Calculated properties

EAM (force field) run on FeCoNi (P3m1) finished: elastic constant C44 = 48.62 GPa, Poisson's ratio from the Hill-averaged bulk and shear moduli = 0.341, longitudinal wave velocity of the polycrystalline aggregate = 5.168 km s⁻¹, transverse elastic wave velocity in the polycrystal = 2.538 km s⁻¹, elastic Debye temperature θD = 379.6 K; vs experiment: FeCoNi (alloy, Fm-3m): Poisson's ratio = 0.34 (isotropic average from single-crystal sound velocities)
CHGNet 0.3.0 (machine-learned potential) run on ZrRuN₂ (R3̄m) finished: volume = 11 Å³ per atom
PBE+rVV10L run on t-HfO₂, (100) facet, 7.1 Å film finished: ionization energy = 5.7 eV
LDA run on SrMn₂As₂ (P3̄m1), neutral As vacancy, under -1.6% of biaxial strain in the (0001) plane (on the ordered crystal's own axes), 30-atom cell, from the pure elements (remark: doubtful: it includes the strain energy of another functional's geometry) finished: E_f = 4.0 eV
optB88-vdW run on hcp Ru (P6₃/mmc), (101̄0) facet, 9.3 Å film finished: electron work function = 5.1 eV; vs experiment: work function = 4.6 eV (single crystal, (10-10) face, recommended from several methods)
r2SCAN run on Ge₃Sn (P3̄m1) (remark: doubtful: it includes the strain energy of another functional's geometry) finished: ΔEf = 0.1 eV per atom
r2SCAN+rVV10 run on 2H-SnS₂ (P3̄m1) finished: calculated smallest direct gap = 2.216 eV; vs experiment: smallest direct gap = 2.88 eV (CdI2 type (C6), direct transition, optical absorption)
r2SCAN run on Ru₃Co₄ (C2/m), (100) facet, 8.2 Å film finished: mean density of states in a window of roughly ±0.2 eV centred on EF = 1.566 states/eV per atom